Compound	Space group	System	Method	Result	experimental value
Pt2Ga3	P-3m1	-	PBEsol	bulk resistivity at room temperature 15.5 micro-ohm cm	-
NbTa2	P-3m1	on the lattice of NbMo2	PET-OMAD-S (machine-learned potential)	minimum optical phonon frequency ω_min at the Γ point (imaginary modes negative) 91.21 cm⁻¹	-
ordered In0.25Ga0.5Al0.25As	I-42m	-	LDA	formation energy -0.33 eV atom⁻¹	-
NaCl-type SnAs	-	-	PET-OMAD-S (machine-learned potential)	longitudinal sound speed in the polycrystalline material 3.962 km/s; vt (polycrystal) 2.062 km/s; elastic Debye temperature θD 240.6 K	Debye temperature 235 K (calorimetric)